{"formula": "L10 PdFe", "sg": "P4/mmm", "xc": "GGA-PBE", "DOS within ~0.2 eV of EF [states/eV per atom]": 0.579, "⟨vF⟩ [10⁵ m/s]": 5.141, "spin polarisation in the vicinity of the Fermi level [%]": -55.31, "maximum local spin moment [μ_B]": 2.884, "expt.": "ordered moment 3.01 μB (for Fe, extrapolated from room temperature to 0 K, by neutron diffraction)"}
{"formula": "KHg", "sg": "P-1", "case": "+3% biaxial strain in the (001) plane", "xc": "GGA-PBE", "DOS within ~0.2 eV of EF [states/eV per atom]": 0.477}
{"formula": "MoSiC2", "sg": "P63mc", "xc": "r²SCAN", "DOS within ~0.2 eV of EF [states/eV per atom]": 0.308}
{"formula": "SnAs2S2Te2", "sg": "I-4m2", "case": "on the lattice of SnIn2S2Te2", "xc": "PW91", "DOS within ~0.2 eV of EF [states/eV per atom]": 0.681}
{"formula": "TaRhCo2", "sg": "P4/mmm", "xc": "r2SCAN+rVV10", "DOS within ~0.2 eV of EF [states/eV per atom]": 0.656, "⟨vF⟩ [10⁵ m/s]": 3.495}
{"formula": "YBaCuFeO5", "sg": "P4mm", "case": "-1.5% uniaxial strain along [001]", "xc": "revPBE", "DOS within ~0.2 eV of EF [states/eV per atom]": 0.244, "spin polarisation in the vicinity of the Fermi level [%]": -5.98, "maximum local spin moment [μ_B]": 3.060}
{"formula": "MnFeGaAs", "sg": "P21", "case": "+1.5% biaxial strain in the (010) plane", "xc": "r²SCAN", "DOS within ~0.2 eV of EF [states/eV per atom]": 0.525, "spin polarisation in the vicinity of the Fermi level [%]": -14.12, "maximum local spin moment [μ_B]": 2.618}
{"formula": "AuIn4", "sg": "Ccce", "xc": "PBEsol+D3(BJ)", "DOS within ~0.2 eV of EF [states/eV per atom]": 0.394}
{"formula": "Ag2CoGeO4", "sg": "P-3m1", "case": "+2% biaxial strain in the (10-10) plane, other dimensions held", "xc": "LDA", "DOS within ~0.2 eV of EF [states/eV per atom]": 0.323}
{"formula": "WReO6", "sg": "P4/mmm", "case": "at 3 GPa", "xc": "GGA-PBEsol", "DOS within ~0.2 eV of EF [states/eV per atom]": 0.163}
{"formula": "InLiO", "sg": "P4/mmm", "xc": "WC", "remark": "doubtful", "DOS within ~0.2 eV of EF [states/eV per atom]": 0.156}
{"formula": "MnZn", "sg": "Pm-3m", "xc": "GGA-PBE", "remark": "not the ground state", "DOS within ~0.2 eV of EF [states/eV per atom]": 0.561, "⟨vF⟩ [10⁵ m/s]": 3.229, "spin polarisation in the vicinity of the Fermi level [%]": -3.72, "elastic constant C11 [GPa]": 93.29, "elastic constant C12 [GPa]": 111.2, "elastic constant C44 [GPa]": 107.5}
{"formula": "PtPd2NiSi2", "sg": "P-4m2", "case": "+1.5% biaxial strain in the (100) plane, other dimensions held", "xc": "GGA-PBE", "DOS within ~0.2 eV of EF [states/eV per atom]": 0.542}
{"formula": "AgLiTa2S6", "sg": "Cmmm", "case": "at 1.5 GPa", "xc": "rev-vdW-DF2", "DOS within ~0.2 eV of EF [states/eV per atom]": 0.220}
{"formula": "Pt3Zn3Sn2", "sg": "P-6m2", "case": "-1.5% biaxial strain in the (0001) plane", "xc": "GGA-PBEsol", "remark": "doubtful", "DOS within ~0.2 eV of EF [states/eV per atom]": 0.341}
{"formula": "inverse perovskite Sc3InN", "xc": "PW91", "DOS within ~0.2 eV of EF [states/eV per atom]": 0.467}